Simulation summary

Ag2CdCl6Ge [R3, no. 146] by WC => calculated bandgap 2.38 eV
α-nickel sulphide [P6_3/mmc, no. 194] by AM05 => near-Fermi-level density of states (DOS, window half-width ≈ 0.2 eV) 0.597 states/eV per atom
SrCaPt3Zn [R3m] by HSE12s => calculated bandgap 0.00 eV
C40 titanium disilicide [P6_222, no. 180] by rSCAN => atomic volume 14.0 Å³/atom; vs measured: TiSi2 (Fddd): volume 14.14 Å³/atom (diffraction)
As2LuNaO7 [C2, no. 5] by DFT (r2SCAN) => electron effective mass m* 0.47 mₑ
RhCuAl2 [Pmmm], on the lattice of AgCuAl2 by hybrid DFT (HSE06) => calculated bandgap 0.00 eV
N2TaTi [P321, no. 150] by SG4 => atomic volume 10.7 Å³/atom
C2Nb3 [P4/mbm, no. 127], fixed Nb3B2 cell by MACE-MPA-0 (machine-learned potential) => frequency of the lowest Γ-point optical mode (negative values denote imaginary frequencies) 100.8 cm^-1
CaMnO6SeSr [I-4, no. 82] by PET-OMat-S (machine-learned potential) (remark: not the ground state) => maximum zone-centre vibrational frequency of the computational cell 545.5 cm^-1
Ag2AsBa2Bi [P-6m2, no. 187] by PET-MAD-S 1.6 (machine-learned potential) => frequency of the lowest Γ-point optical mode (negative values denote imaginary frequencies) 34.76 cm^-1
BaCu3O5Sr [Amm2, no. 38], under biaxial strain of -1% in the (001) plane by r2SCAN+rVV10 => atomic volume 13.7 Å³/atom
SrAuGe3 [I4mm] by SevenNet-0 (machine-learned potential) => frequency of the lowest Γ-point optical mode (negative values denote imaginary frequencies) 36.52 cm^-1
Ge2SSe2Sn2Te [Pm, no. 6] by r2SCAN+rVV10 => mean interatomic distance between selenium and its 3 nearest neighbouring atoms 2.664 Å, mean interatomic distance between tellurium and its 3 nearest neighbouring atoms 2.751 Å
PtZr [Pmma, no. 51] by hybrid DFT (HSE06) => frequency of the lowest Γ-point optical mode (negative values denote imaginary frequencies) 70.32 cm^-1
Ba3Li2Zn [P4/mmm] by DFT-PBEsol (remark: without LO-TO splitting) => highest phonon wavenumber at q = 0 (without LO–TO splitting) 224 cm^-1
SnGe5N8 [F-43m], +1.6% biaxial strain in the (001) plane, other dimensions held by BEEF-vdW => ΔE vs. the undeformed cell 6.749 meV atom⁻¹, mean in-plane normal stress in the tension-positive convention 6.287 GPa
Cu3AsS4 [Pmn21] by DFT-PBEsol (remark: without LO-TO splitting) => highest phonon wavenumber at q = 0 (without LO–TO splitting) 344 cm^-1
Al2As3Ga2Sb [C2, no. 5], under biaxial strain of -3% in the (001) plane by GFN1-xTB (tight binding) => frequency of the lowest Γ-point optical mode (negative values denote imaginary frequencies) 34.34 cm^-1
O8PtS2 [C2/m, no. 12] by rVV10 => electron effective mass m* 2.27 mₑ
B3N2P [I-4m2, no. 119], under biaxial strain of -1.5% in the (110) plane by DFT-PBEsol => ΔE vs. the undeformed cell 7.063 meV atom⁻¹, mean in-plane normal stress in the tension-positive convention -10.02 GPa
B2NP [P-4m2, no. 115] by DFT (LDA) (remark: without LO-TO splitting) => highest phonon wavenumber at q = 0 (without LO–TO splitting) 928 cm^-1
magnesium metasilicate [R3c, no. 161], under an applied pressure of 4.5 GPa by PET-OMat-S (machine-learned potential) => average κL at 300 K 17.97 W/mK, 300 K lattice thermal conductivity (LTC) transverse to the c axis 18.40 W/mK, κL along the c axis at 300 K 17.10 W/mK, average κL at 300 K (isotopically pure) 18.25 W/mK; vs measured: MgSiO3 (enstatite, Pbca) at ambient pressure: thermal conductivity 4.47 W/(m K) (293 K), thermal conductivity 4.34 W/(m K) (293 K)
RbLiCd3O4 [Cm] by DFT-PBEsol => electron effective mass m* 0.21 mₑ
Ga2LaZn [R-3m, no. 166] by DFT (r2SCAN) => frequency of the lowest Γ-point optical mode (negative values denote imaginary frequencies) 79.35 cm^-1